VPt₃(111) surface (No. 221), 4.5-Å-thick slab; BLYP (remark: doubtful); workfunction: 4.97 eV
Mn₃Fe₄(0001) surface (No. 166), 11.2-Å-thick slab; GGA-PBEsol (remark: doubtful); workfunction: 4.09 eV
elemental bismuth, (0001)-oriented film, thickness: approx. 8 Å; GGA-PBEsol (remark: doubtful); workfunction: 4.18 eV
MnFe2 (P-3m1), (10-10) surface, 6.8 Å film; r²SCAN; workfunction: 4.04 eV
niobium(IV) carbide(110) surface (No. 216), 8.6-Å-thick slab; GGA-PBE; workfunction: 3.94 eV; vs experiment: NbC (Fm-3m): work function = 4.02 eV (298 K)
rock-salt hafnium mononitride(001) surface, 13.5-Å-thick slab; GGA-PBEsol; workfunction: 2.36 eV; vs experiment: HfN (Fm-3m): work function = 3.7 eV
L12 Fe₃Ge(111) surface, 6.2-Å-thick slab; GGA-PBE; workfunction: 4.63 eV
RuCuAl₄(100) surface (No. 97), 5.9-Å-thick slab; GGA-PBEsol; workfunction: 4.27 eV
RuAsN(100) surface (No. 31), 7.1-Å-thick slab; r²SCAN; workfunction: 4.43 eV
PtInGa (F-43m), (110) surface, 8.8 Å film; WC; workfunction: 4.39 eV
MgZr2TiBi2 (Immm), (100) surface, 8.3 Å film; GGA-PBE; workfunction: 3.84 eV
CoAg, (11-20)-oriented film, thickness ~8 Å, Al replacing the outermost Ag atoms; RPBE; workfunction: 4.15 eV
HfPtSi(010) surface (No. 62), 5.9-Å-thick slab; GGA-PBE; workfunction: 4.52 eV
hexagonal graphite (carbon), free-standing 2D crystal, 1L; optB88-vdW (remark: doubtful); workfunction: 4.36 eV; vs experiment: C (graphene monolayer, P63/mmc): work function = 4.65 eV (monolayer, ultraviolet photoemission spectroscopy)
PdNiGe₂(100) surface (No. 31), 3.5-Å-thick slab; GGA-PBEsol; workfunction: 4.87 eV
Ti₃CN₂(001) surface (No. 139), 12.7-Å-thick slab; GGA-PBE; workfunction: 2.95 eV
BC₃₁, free-standing 2D crystal; WC; workfunction: 5.23 eV
LiCdSn(11-20) surface (No. 194), 4.8-Å-thick slab; GGA-PBEsol; workfunction: 4.09 eV
Co (Fm-3m), (111) surface, 16.0 Å film; GGA-PBEsol; workfunction: 5.17 eV; vs experiment: Co (fcc, Fm-3m): work function = 5 eV
molybdenum(110) surface, 13.4-Å-thick slab; r2SCAN+rVV10; workfunction: 4.66 eV; vs experiment: work function = 4.95 eV ((110) face)
CoNiBr4 (C2/m), sheet, 2 layers; AM05; workfunction: 5.64 eV
Ta₂Pt₂S₆TeSe, free-standing 2D crystal; revPBE (remark: doubtful); workfunction: 4.87 eV
LiZn(110) surface (No. 221), 8.6-Å-thick slab; GGA-PBE; workfunction: 3.25 eV
ordered Zr₀.₅Ti₀.₅Si₂(110) surface (No. 22), 4.2-Å-thick slab; GGA-PBEsol; workfunction: 3.60 eV